Simulation summary

AlInN₁₀Sc₈ in R-3m, pressure: 12 GPa
functional: DFT (PBE)
(V − V_0)/V_0: -5.258 %

AlB₄P₅ in R3m
functional: PET-MAD-S 1.6 (machine-learned potential)
minimum optical phonon frequency ω_min at the Γ point (imaginary modes negative): 100.1 cm^-1

delafossite silver indium oxide
functional: DFT (PBE)
computed E_g (direct): 0.906 eV
expt.: smallest direct gap 3.0 eV (3-layer polytype, powder, diffuse reflectance)

C₃Ge₃Si₅Sn in P3m1
functional: r2SCAN meta-GGA
density of states N(E) averaged over approximately E_F ± 0.4 eV: 0.096 states/eV per atom

Sn3Pb3SeS2Te3 in Cm
functional: DFT-LDA
computed energy gap: 0.24 eV

Fe₃Mn₃Ni₂ in P4mm
functional: DFT (PBEsol)
remark: doubtful
net spin moment: 0.66 μB per atom

AsGa₆P₅ in C222
functional: r2SCAN meta-GGA
formation energy from the elements: -0.51 eV per atom

Ge2In2O5 in P-3m1
functional: r2SCAN meta-GGA
remark: doubtful: it includes the strain energy of another functional's geometry
formation energy from the elements: -1.11 eV per atom

GaInSeTe, free-standing 2D crystal
functional: DFT (PBEsol)
lattice constant a: 4.008 Å
mean nearest-neighbour distance: 2.619 Å
geometric thickness (center to center of the outermost atoms): 5.206 Å
shortest bond length from In to its first coordination sphere: 2.602 Å
longest center-to-vertex distance in the In coordination polyhedron: 2.779 Å

N₂PbSi in P3m1, (0001) biaxial strain, ε = -1%
functional: MACE-MPA-0+D3(BJ) (machine-learned potential)
energy difference ΔE with respect to the unstrained lattice: 2.607 meV per atom
average of the two in-plane principal stresses (tension taken as positive): -2.684 GPa

molybdenum, +1.2% axial strain in the [111] direction
functional: EAM (force field)
atomic volume: 15.7 A^3/atom
expt.: unstrained Mo (Im-3m): volume 15.58 Å³/atom (diffraction)

Hf2N2S in P63/mmc, -3% biaxial strain in the (0001) plane
functional: DFT (PBEsol)
remark: without LO-TO splitting
highest optical phonon frequency at Γ: 686 cm^-1

titanium(III) nitride, +0.5% axial strain in the [111] direction
functional: GFN1-xTB (tight binding)
energy difference ΔE with respect to the unstrained lattice: 0.286 meV per atom
uniaxial stress (+ tensile, − compressive): 1.324 GPa

Ag₃Zn in Pm-3m
functional: PET-OMat-S (machine-learned potential)
formation energy from the elements: -0.05 eV per atom

ordered In₀.₅Ga₀.₅O in R3m
functional: PBE+D3(BJ)
atomic volume: 15.2 A^3/atom

ordered W₀.₂₅Mo₀.₇₅ in P2/m
functional: DFT (PBEsol)
lattice constant a: 2.714 Å
unit cell dimension b: 4.439 Å
cell parameter along the c axis: 5.196 Å
crystal density: 12.71 g/cm³
mean nearest-neighbour distance: 2.712 Å
β (conventional cell): 100.0 deg